[PBEsol] MgHg2CoO4 (magnesium mercury cobalt oxide) [No. 8]: ρ = 8.169 g cm⁻³, average nearest-neighbor distance = 2.012 Å, length of lattice vector a = 5.712 Å, b-axis length = 3.333 Å, unit cell dimension c = 11.71 Å, conventional-cell β = 90.33 °
[PBEsol] HfTa3O8 [C2/m]: mean atomic volume = 11.7 Å^3/atom
[PBEsol] Hf2SnO6 (hafnium tin oxide) [No. 164], pressurized to 7.5 GPa: calculated energy band gap = 2.91 eV
[MACE-MPA-0 (machine-learned potential)] LaNiZn2 intermetallic [No. 65]: mean atomic volume = 20.0 Å^3/atom
[PBE] GaP (gallium phosphide): mean atomic volume = 20.9 Å^3/atom [measured: volume = 20.24 Å³/atom (diffraction)]
[r²SCAN] Ta2NbVO10 [Pm], +2% biaxial strain in the (100) plane: conduction-band effective mass = 2.74 m_e
[PBEsol] Rb3ZnCl5 (rubidium zinc chloride) [No. 140] (remark: doubtful): directionally averaged hole effective mass (harmonic mean) = 2.622 m_e
[rVV10] Ge2Sc2O5 [No. 164]: lowest zone-center optical phonon frequency (negative if imaginary) = -149.7 cm^-1